compound & symmetry & system & functional & remark & result & measured \\
\hline
Ruddlesden-Popper Sr2TiO4 & I4/mmm & - & r2SCAN meta-GGA & - & volume 13.7 A^3/atom & volume 13.58 Å³/atom (diffraction) \\
(001)-oriented aluminium niobate surface & P2/c & film 9.7 angstroms in thickness & DFT-LDA & doubtful: it includes the strain energy of another functional's geometry & surface formation energy 1.73 J/m^2 & - \\
TlRbS₅ & Cm & Cl replacing S (site 3 of 3), site fraction 1/20 & LAK & - & total magnetization of the cell 1 Bohr magnetons; largest local magnetic moment (spin contribution) 0.239 Bohr magnetons & - \\
Hf₂Mg₃ & R-3m & - & PET-MAD-S 1.6 (machine-learned potential) & - & lowest zone-centre optic mode frequency (negative when imaginary) 52.16 1/cm & - \\